DFT results

At the HSE06 level, tetragonal Li2GaVO4 [I-4, no. 82] shows a formation energy of -2.25 eV per atom.
At the LDA level, NiAs-type AlAs [P63/mmc] (-1% uniaxial strain along [0001]) shows a volume per atom of 17.6 Å^3/atom. Experiment gives unstrained AlAs (F-43m) a volume of 22.67 Å³/atom (diffraction).